Simulation summary

Crystal & Space group & Theory & Remark & Result & lab value \\
\hline
Mo3Re2B4C3 & P-6m2 & r²SCAN & - & volumetric mass density 10.51 g/cm3; E$_{compound}$ − E$_{competing}$ phases 105 meV/atom; cohesion energy 6.86 eV/atom; total density of states (TDOS) at E$_{F}$ 0.32 per eV per atom & - \\
LiClO$_{4}$ & I4$_{1}$/amd, tetragonal & r²SCAN & - & V/N 11.8 Å³ per atom & LiClO4 (Pnma): volume 12.05 Å³/atom (diffraction) \\
MgSrCs$_{2}$F$_{6}$ & Fm-3m, cubic & GGA-PBE & - & heat of formation -3.32 eV/atom & - \\
SrBe(OH)4 & P21 & r2SCAN+rVV10 & - & volumetric mass density 3.13 g/cm3; E$_{compound}$ − E$_{competing}$ phases 24 meV/atom; cohesion energy 4.58 eV/atom & - \\
LiAgCu2O4 & C2/m & r2SCAN+rVV10 & - & modulus of rigidity 31.8 GPa; Young's modulus 85 GPa & - \\
NiGeSe & P2$_{1}$3, cubic & r²SCAN & - & V/N 16.3 Å³ per atom & - \\
Sc$_{2}$CO & R-3m, rhombohedral & r²SCAN & - & V/N 12.0 Å³ per atom & - \\
Zr3Co5B2 & P4/mbm & r²SCAN & the magnetic order is undecided & net magnetic moment μ 0.31 μ_B/atom & - \\
K$_{2}$O$_{2}$ & Immm, orthorhombic & HSE & - & theoretical band gap 3.98 eV & - \\
YBaLiP$_{2}$ & I-4m2, tetragonal & HSEsol & - & theoretical band gap 1.21 eV & - \\
SnGe$_{4}$Te$_{5}$ & R3m, rhombohedral & GGA-PBE & - & heat of formation -0.12 eV/atom & - \\
RhCs$_{4}$O$_{4}$ & I4/m, tetragonal & r²SCAN & - & volumetric mass density 5.22 g/cm3; E$_{compound}$ − E$_{competing}$ phases 7 meV/atom; cohesion energy 3.44 eV/atom & - \\
RuLiSi & P4/nmm, tetragonal & r²SCAN & - & heat of formation -0.40 eV/atom & - \\
Mn$_{2}$Rb$_{3}$Cl$_{8}$ & Amm2, orthorhombic & r2SCAN+U & the magnetic order is undecided & maximum magnetic moment on an individual atom 4.22 Bohr magnetons; μ_0M_s 0.26 T; abs(P(E$_{F}$)) 100 %; FM stabilisation energy against the most favourable competing order 0.0 meV per magnetic atom & - \\
SnCl$_{2}$ & P6$_{3}$/m, hexagonal & r2SCAN+rVV10 & - & volumetric mass density 3.86 g/cm3; E$_{compound}$ − E$_{competing}$ phases 5 meV/atom; cohesion energy 3.24 eV/atom & SnCl2 (Pnma): cohesive energy 3.13 eV per atom (heats of formation); SnCl2 (phase not stated): density 3.95 g/cm³ (orthorhombic) \\
Ba2SrWO6 & P21/c & r²SCAN & - & K$_{0}$ 113 GPa & - \\
BiRhZr & F-43m, cubic & r2SCAN+rVV10 & - & net magnetic moment μ 0.00 μ_B/atom & - \\
Sn$_{3}$Ti$_{2}$Sc$_{3}$ & P6$_{3}$/mcm, hexagonal & r²SCAN & - & volumetric mass density 5.64 g/cm3; E$_{compound}$ − E$_{competing}$ phases -16 meV/atom; cohesion energy 4.55 eV/atom; total density of states (TDOS) at E$_{F}$ 0.40 per eV per atom & - \\
ZnCu$_{2}$Li$_{2}$Te$_{3}$ & P6$_{3}$mc, hexagonal & r²SCAN & - & V/N 21.3 Å³ per atom & - \\
Ni$_{2}$K$_{5}$O$_{6}$ & C2, monoclinic & r²SCAN & - & net magnetic moment μ 0.00 μ_B/atom & - \\
nadorite (PbSbO$_{2}$Cl) & - & r²SCAN & - & O p character of the valence band edge 44 % & - \\
Sn$_{2}$P$_{2}$S$_{6}$ & C2/c, monoclinic & r2SCAN+rVV10 & - & heat of formation -0.41 eV/atom & - \\
BeIrNi & I4mm, tetragonal & r²SCAN & the magnetic order is undecided & maximum magnetic moment on an individual atom 0.55 Bohr magnetons; μ_0M_s 0.29 T; abs(P(E$_{F}$)) 31 %; FM stabilisation energy against the most favourable competing order 4 meV per magnetic atom & - \\
Mn$_{6}$OF$_{11}$ & Amm2, orthorhombic & r2SCAN+U & - & maximum magnetic moment on an individual atom 4.27 Bohr magnetons; μ_0M_s 0.00 T; FM stabilisation energy against the most favourable competing order -8 meV per magnetic atom & - \\